Calculated properties

* MoReB2 (space group I41md): MACE-MPA-0 (machine-learned potential) volume 10.2 Å³/atom
* cadmium silicon phosphide (CdSiP₂) (space group P3m1, no. 156): LDA volume 20.9 Å³/atom
* α-cadmium sulfate (space group Pmn2₁, no. 31): PET-OMAD-S (machine-learned potential) softest optical mode frequency at q = 0 (negative if unstable) 64.17 cm-1
* calcium bromide chloride (CaBrCl) (space group P2/m, no. 10), +1.2% (001) biaxial strain: rSCAN direction-averaged hole mass m_h (harmonic mean) 1.988 m0
* nickel phosphorus trisulfide (NiPS₃) (space group C2/m, no. 12), +1% (001) biaxial strain, out-of-plane dimension fixed: PBE+D3(BJ) mean nearest-neighbour distance 2.120 Å, smallest first-neighbour distance of nickel 2.418 Å, longest Ni–X distance (X = first-shell neighbor) 2.423 Å
* LaGaO3 (space group Pm-3m): r2SCAN volume 11.7 Å³/atom [experimental value: LaGaO3 (Pnma): volume = 11.78 Å³/atom (diffraction)]
* AgCoW₂ (space group Pmmm, no. 47): PBE calculated density 14.86 g/cc, mean nearest-neighbour distance 2.619 Å, a 2.720 Å, length of lattice vector b 3.967 Å, c-axis length 5.535 Å, mean distance d_avg of the 11 nearest atoms from the W site 2.743 Å
* ordered Ge₀.₅Si₀.₅O₂ (space group I4̄m2, no. 119): PBE0@PBE calculated smallest direct gap 6.841 eV
* ZnCd₂NiSe₄ (space group Pm, no. 6): PBE heat of formation -0.43 eV/atom
* antimony selenide (Sb₂Se₃), sheet: PBE E_vac − E_VBM 5.48 eV
* SnCd₆AlZr₁₀ (space group P3̄1m, no. 162): SevenNet-l3i5 (machine-learned potential) volume 22.0 Å³/atom
* ordered Si₀.₅Ge₀.₅ (space group P6̄m2, no. 187), -1% (101̄0) biaxial strain: GFN1-xTB (tight binding) elastic strain energy 2.238 meV/atom, mean in-plane stress (negative in compression) -1.546 GPa
* cuprous chromite (CuCrO₂) (space group C2/m, no. 12), pressurized to 20 GPa: HSE03 net magnetic moment μ 0.00 μB per atom
* TaVO5 (space group P2/m), on the lattice of TaNbO5: MS2 (remark: doubtful: the gap is so narrow that the bands may be inverted) direction-averaged hole mass m_h (harmonic mean) 1.763 m0
* Al₆Se₅S, sheet: PBEsol (remark: doubtful) conduction-band effective mass 0.51 m0
* Al₂GaCu₂ (space group P3m1, no. 156), pressurized to 8 GPa: PBEsol volume 13.6 Å³/atom
* ordered VSe₀.₅S₀.₅ (space group P6̄m2, no. 187): MACE-MPA-0 (machine-learned potential) (remark: not the ground state; doubtful: it relaxed to a cell whose proportions differ from the given one's by over 8%) B_0 85 GPa
* Hg5S4Se (space group Imm2): r2SCAN (remark: doubtful: two programs disagree under PBEsol) heat of formation -0.20 eV/atom
* WSiC2 (space group P63mc): r2SCAN mean density of states in a window of roughly ±0.2 eV centred on E_F 0.319 states/eV per atom
* RhCoAl2 (space group P4/mmm), +0.75% uniaxial strain along [100]: MACE-MPA-0 (machine-learned potential) elastic strain energy 0.630 meV/atom, uniaxial tensile stress (negative in compression) 2.123 GPa
* SnZnO₂ (space group P4mm, no. 99): PBE+D3(BJ) (remark: doubtful) c-axis length 4.436 Å
* C14 Zn₂Ti (space group P6₃/mmc, no. 194), -1.5% (0001) biaxial strain: PET-OMat-S (machine-learned potential) elastic strain energy 4.449 meV/atom, mean in-plane stress (negative in compression) -3.231 GPa
* Ti₂SnBa₃O₉ (space group Amm2, no. 38): r2SCAN heat of formation -3.14 eV/atom
* spinel CdLu₂Se₄, +1.5% (110) biaxial strain, out-of-plane dimension fixed: HSE06@PBE calculated band gap 1.45 eV
* Ga2PSb (space group P-4m2): PBE calculated smallest direct gap 0.157 eV
* InZn₈Y₂Na (space group Pmm2, no. 25), ε_[001] = +0.8%, uniaxial: LDA mean density of states in a window of roughly ±0.4 eV centred on E_F 0.477 states/eV per atom
* I-gold(I) bromide (space group I4₁/amd, no. 141): PBE+D3 calculated smallest direct gap 1.740 eV
* ZnHgBr4, sheet, +3.6% biaxial strain in its plane: SCAN (remark: doubtful) conduction-band effective mass 0.49 m0
* rock-salt AgCl (space group Fm-3m), at 2 GPa: GFN1-xTB (tight binding) volume 21.1 Å³/atom [experimental value: AgCl (Fm-3m) at ambient pressure: volume = 21.33 Å³/atom (diffraction)]
* InScBN₃ (space group C2/m, no. 12): PBE calculated band gap 0.00 eV
* In₃Ag₆Au₅ (space group P3m1, no. 156), -2.25% (0001) biaxial strain: PBEsol mean in-plane stress (negative in compression) -3.963 GPa
* BAlAsSb (space group Pmm2, no. 25): PBE+D3(BJ) electronic density of states at the Fermi level N(E_F) 0.040 states/eV per atom